According to DFT (PBEsol), Ti5Pt3 in Im-3m has a Hill-averaged Poisson ratio of 0.378, a longitudinal wave speed c$_L$ in a polycrystal of 4.768 km s⁻¹, a shear sound speed (polycrystalline) of 2.110 km s⁻¹ and a Debye characteristic temperature from elastic data of 285.6 K.
According to DFT (PBEsol), Sr6Si2N in Fm-3m has a Hill-averaged Poisson ratio of 0.177, a longitudinal wave speed c$_L$ in a polycrystal of 4.242 km s⁻¹, a shear sound speed (polycrystalline) of 2.657 km s⁻¹ and a Debye characteristic temperature from elastic data of 282.2 K.
At the DFT (PBEsol) level, Pt$_2$RhZn in Pmm2 shows a Hill-averaged Poisson ratio of 0.356, a longitudinal wave speed c$_L$ in a polycrystal of 4.576 km s⁻¹, a shear sound speed (polycrystalline) of 2.166 km s⁻¹ and a Debye characteristic temperature from elastic data of 299.2 K.
At the DFT (PBEsol) level, Ru2RhAl in P2/m shows a Hill-averaged Poisson ratio of 0.321, a longitudinal wave speed c$_L$ in a polycrystal of 6.322 km s⁻¹, a shear sound speed (polycrystalline) of 3.248 km s⁻¹ and a Debye characteristic temperature from elastic data of 454.9 K.
In the lab, LaO (Fm-3m) shows a Debye temperature of 305 K (polycrystal, calorimetric, normal-state heat capacity). According to DFT (PBEsol), LaO in Fm$\bar{3}$m has a Hill-averaged Poisson ratio of 0.284, a longitudinal wave speed c$_L$ in a polycrystal of 5.507 km s⁻¹, a shear sound speed (polycrystalline) of 3.023 km s⁻¹ and a Debye characteristic temperature from elastic data of 394.1 K.
According to DFT (PBEsol), LaCuAl in Imm2 has a Hill-averaged Poisson ratio of 0.315, a longitudinal wave speed c$_L$ in a polycrystal of 3.849 km s⁻¹, a shear sound speed (polycrystalline) of 2.000 km s⁻¹ and a Debye characteristic temperature from elastic data of 242.1 K.
At the SG4 level, Y$_3$InO in Pm$\bar{3}$m shows a Hill-averaged Poisson ratio of 0.249, a longitudinal wave speed c$_L$ in a polycrystal of 5.039 km s⁻¹, a shear sound speed (polycrystalline) of 2.911 km s⁻¹ and a Debye characteristic temperature from elastic data of 348.2 K.
According to PBEsol+SOC, CsZn4P2As in P4/mmm has a Hill-averaged Poisson ratio of 0.250, a longitudinal wave speed c$_L$ in a polycrystal of 3.769 km s⁻¹, a shear sound speed (polycrystalline) of 2.177 km s⁻¹ and a Debye characteristic temperature from elastic data of 259.5 K.
According to DFT-LDA, MgTlBi in F-43m has a Hill-averaged Poisson ratio of 0.312, a longitudinal wave speed c$_L$ in a polycrystal of 2.773 km s⁻¹, a shear sound speed (polycrystalline) of 1.451 km s⁻¹ and a Debye characteristic temperature from elastic data of 158.7 K.
According to DFT (PBEsol), TaMoCuPt in Pmmm has a Hill-averaged Poisson ratio of 0.343, a longitudinal wave speed c$_L$ in a polycrystal of 4.885 km s⁻¹, a shear sound speed (polycrystalline) of 2.390 km s⁻¹ and a Debye characteristic temperature from elastic data of 326.0 K.
At the DFT (PBEsol) level, Na$_3$PSe$_3$S in R3m (remark: doubtful: two programs disagree under PBEsol) shows a Hill-averaged Poisson ratio of 0.329, a shear sound speed (polycrystalline) of 1.641 km s⁻¹ and a Debye characteristic temperature from elastic data of 192.3 K.
In the lab, NaCl (Fm-3m) shows a Poisson's ratio of 0.25 (rock salt), a longitudinal speed of sound of 4.547 km/s (rock salt, 300 K, Hill average of measured single-crystal constants, ultrasonic pulse), a transverse speed of sound of 2.58 km/s (halite) and a Debye temperature of 308 K (calorimetric). At the DFT-LDA level, rock-salt NaCl shows a Hill-averaged Poisson ratio of 0.267, a longitudinal wave speed c$_L$ in a polycrystal of 4.858 km s⁻¹, a shear sound speed (polycrystalline) of 2.740 km s⁻¹ and a Debye characteristic temperature from elastic data of 331.9 K.
At the DFT (PBEsol) level, CuZn2Ga in Pmm2 shows a Hill-averaged Poisson ratio of 0.387, a longitudinal wave speed c$_L$ in a polycrystal of 4.097 km s⁻¹, a shear sound speed (polycrystalline) of 1.762 km s⁻¹ and a Debye characteristic temperature from elastic data of 247.9 K.
At the DFT (PBEsol) level, AuSnSb in F$\bar{4}$3m shows a Hill-averaged Poisson ratio of 0.430, a longitudinal wave speed c$_L$ in a polycrystal of 3.154 km s⁻¹, a shear sound speed (polycrystalline) of 1.103 km s⁻¹ and a Debye characteristic temperature from elastic data of 127.1 K.
According to DFT (PBEsol), CoPtFe in Imm2 has a Hill-averaged Poisson ratio of 0.336, a longitudinal wave speed c$_L$ in a polycrystal of 4.984 km s⁻¹, a shear sound speed (polycrystalline) of 2.480 km s⁻¹ and a Debye characteristic temperature from elastic data of 357.4 K.
At the PET-OMAD-S (machine-learned potential) level, Y3InN in Pm-3m shows a Hill-averaged Poisson ratio of 0.204, a longitudinal wave speed c$_L$ in a polycrystal of 5.333 km s⁻¹, a shear sound speed (polycrystalline) of 3.252 km s⁻¹ and a Debye characteristic temperature from elastic data of 384.2 K.
According to HSE06 hybrid DFT, Mn2FeIn in P4/mmm (remark: doubtful) has a Hill-averaged Poisson ratio of 0.247, a longitudinal wave speed c$_L$ in a polycrystal of 4.658 km s⁻¹, a shear sound speed (polycrystalline) of 2.700 km s⁻¹ and a Debye characteristic temperature from elastic data of 347.0 K.
According to DFT (PBEsol), Sr$_3$AlO in Pm$\bar{3}$m has a Hill-averaged Poisson ratio of 0.303, a longitudinal wave speed c$_L$ in a polycrystal of 4.275 km s⁻¹, a shear sound speed (polycrystalline) of 2.273 km s⁻¹ and a Debye characteristic temperature from elastic data of 252.6 K.
At the DFT (PBEsol) level, SrPbTi$_2$O$_6$ in Pmm2 shows a Hill-averaged Poisson ratio of 0.255.
According to DFT (PBEsol), LiInC in F-43m has a Hill-averaged Poisson ratio of 0.188, a longitudinal wave speed c$_L$ in a polycrystal of 5.976 km s⁻¹, a shear sound speed (polycrystalline) of 3.704 km s⁻¹ and a Debye characteristic temperature from elastic data of 519.7 K.
At the DFT (PBEsol) level, Ba$_2$TiPdO$_6$ in Fm$\bar{3}$m shows a Hill-averaged Poisson ratio of 0.259, a longitudinal wave speed c$_L$ in a polycrystal of 6.608 km s⁻¹, a shear sound speed (polycrystalline) of 3.771 km s⁻¹ and a Debye characteristic temperature from elastic data of 536.8 K.
In experiments on FeSi (P213), the Debye temperature is 680 K (single crystal, from elastic constants, from measured low-temperature elastic constants). At the DFT (PBEsol) level, B2 FeSi shows a Hill-averaged Poisson ratio of 0.294, a longitudinal wave speed c$_L$ in a polycrystal of 7.888 km s⁻¹, a shear sound speed (polycrystalline) of 4.257 km s⁻¹ and a Debye characteristic temperature from elastic data of 652.1 K.
At the DFT (PBEsol) level, W3Ta in Pm-3n shows a Hill-averaged Poisson ratio of 0.336, a longitudinal wave speed c$_L$ in a polycrystal of 4.803 km s⁻¹, a shear sound speed (polycrystalline) of 2.385 km s⁻¹ and a Debye characteristic temperature from elastic data of 313.2 K.
According to DFT (PBEsol), TiMnRhGe in F-43m has a Hill-averaged Poisson ratio of 0.296, a longitudinal wave speed c$_L$ in a polycrystal of 6.437 km s⁻¹, a shear sound speed (polycrystalline) of 3.468 km s⁻¹ and a Debye characteristic temperature from elastic data of 491.3 K.